Calculated properties

orthorhombic Mo2WSe6 in No. 63; DFT-HSE06; calculated minimum vertical gap between the valence and conduction bands: 1.58 eV; calculated Eg (with SOC): 1.55 eV
monoclinic W3HgBi4O16 in No. 9; DFT-HSE06; calculated minimum vertical gap between the valence and conduction bands: 3.43 eV
monoclinic Sc2Co2Mg3O8 in No. 12; DFT-HSE06; calculated minimum vertical gap between the valence and conduction bands: 4.38 eV; mass density: 4.34 g/cm3; energy above the lowest-energy combination of other phases: 114 meV/atom
defect chalcopyrite Al2CdS4 in No. 82; HSEsol; calculated minimum vertical gap between the valence and conduction bands: 4.01 eV; calculated Eg (with SOC): 3.96 eV; mass density: 3.16 g/cm3; vs expt.: band gap = 3.94 eV (single crystal, 85 K, transmittance and reflectance), band gap = 3.82 eV (single crystal, 295 K, transmittance and reflectance), density = 3.06 g/cm³ (thiogallate)
monoclinic LiSb3O8 in No. 14; DFT-HSE06; calculated minimum vertical gap between the valence and conduction bands: 3.04 eV; calculated Eg (with SOC): 3.05 eV
monoclinic Ga5Cu5O10N2 in No. 10; r2SCAN+U+rVV10; calculated minimum vertical gap between the valence and conduction bands: 1.40 eV
BaSr3Te2Se2 in R-3m; r2SCANh; calculated minimum vertical gap between the valence and conduction bands: 2.66 eV; mass density: 4.72 g/cm3; energy above the lowest-energy combination of other phases: 46 meV/atom
rhombohedral NdKS2 in No. 166; DFT-HSE06 (remark: 4f levels left out); calculated minimum vertical gap between the valence and conduction bands: 3.65 eV
orthorhombic Sb2O3 in No. 56; DFT-HSE06; calculated minimum vertical gap between the valence and conduction bands: 3.19 eV; calculated Eg (with SOC): 3.18 eV; vs expt.: optical gap = 3.3 eV (orthorhombic)
hexagonal Pb3LiSiSe4Cl3 in No. 173; DFT-HSE06; calculated minimum vertical gap between the valence and conduction bands: 3.11 eV; mass density: 5.41 g/cm3; energy above the lowest-energy combination of other phases: 14 meV/atom
Cd2SnO4 in Pbam; DFT-HSE06; calculated minimum vertical gap between the valence and conduction bands: 2.09 eV
hexagonal CoBe3CuO5 in No. 186; r2SCAN+U; calculated minimum vertical gap between the valence and conduction bands: 3.02 eV